First-principles data

Crystal	Space group	System	Theory	Remark	Result	measured
orthorhombic ordered W$_{0.5}$Mo$_{0.5}$S$_{2}$	Pmma	same cell size and shape as WMoSe$_{4}$	HSE06@PBE	-	calculated energy band gap 1.09 eV	unstrained W0.5Mo0.5S2 (alloy, P63/mmc): band gap 1.4 eV (photoluminescence at ambient conditions)
hcp Ag	P6$_{3}$/mmc	initial structure: hcp	WC	-	density of states within about 0.2 eV of the Fermi energy 0.286 states/eV per atom; average electron speed at the Fermi level 12.89 10⁵ m/s	-
Bi$_{2}$CdTe$_{4}$	-	2D form	r²SCAN	-	EA 4.38 eV	-
RbSnBr3	Pm-3m	-	r²SCAN	-	hole effective mass (harmonic mean over directions) 0.057 m0	-
rhombohedral BiFeO3	R3c	+1% uniaxial strain along [11-20]	GGA-PBE	not the ground state	net spin moment 0.78 Bohr magnetons per atom	BiFeO3 (perovskite): saturation moment per atom 0.01 μB (in a saturating field, 5 K, weak ferromagnetism of canted antiferromagnet, epitaxial film, SQUID magnetometry)
rhombohedral ordered In$_{0.5}$Ga$_{0.25}$Al$_{0.25}$As	R3m	uniaxial strain ∥ [0001]: -1.5%	LDA	-	mean transverse strain ε$_{trans}$ 0.373 %	-
rhombohedral CuNi	R$\bar{3}$m	same cell size and shape as TiCu	WC	doubtful: the average over energy may be far from the value at the Fermi level itself, and can even change the other way	density of states within about 0.2 eV of the Fermi energy 1.352 states/eV per atom	-
rhombohedral Li$_{2}$N$_{8}$Pd$_{3}$S	R$\bar{3}$m	-	MACE-MPA-0 (machine-learned potential)	-	formation energy 0.90 eV/atom	-
tetragonal C$_{2}$NbV	P4/mmm	-	PET-OMat-S (machine-learned potential)	-	energy relative to the R$\bar{3}$m ordering 29.80 meV/atom	-
BiSbSe$_{3}$	-	2D form	GGA-PBEsol	-	ionisation energy 5.68 eV	-
L10 FePd	-	-	EAM (force field)	-	average volume per atom 13.4 Å³ per atom	-
tetragonal Cd$_{4}$O$_{4}$PY	P4/mmm	+0.8% (001) biaxial strain	GGA-PBE	-	a-axis length 4.695 Å; unit-cell edge length c 7.761 Å; D$_{calc}$ 6.149 g cm⁻³; average distance from each atom to its closest neighbor 2.336 Å; d$_{min}$(O–first shell) 2.230 Å; d$_{max}$ from O to its first coordination shell 2.349 Å	-
monoclinic As$_{3}$PS$_{12}$Zr$_{2}$	Pm	strained +1.5% in shear between [001] and [010]	PBE0@PBE	-	calculated energy band gap 2.59 eV	-
orthorhombic OPb	Pmn2$_{1}$	-	r2SCAN+D3(BJ)	doubtful	average volume per atom 18.2 Å³ per atom	OPb (P4/nmm): volume 19.67 Å³/atom (182 K, diffraction)
hexagonal Pt$_{5}$Y	P6/mmm	-	GGA-PBE	-	density of states within about 0.2 eV of the Fermi energy 0.679 states/eV per atom	-
beta-quartz O$_{2}$Si	-	-	HSE06	-	calculated energy band gap 7.25 eV	O2Si (amorphous, fused silica): band gap 8.9 eV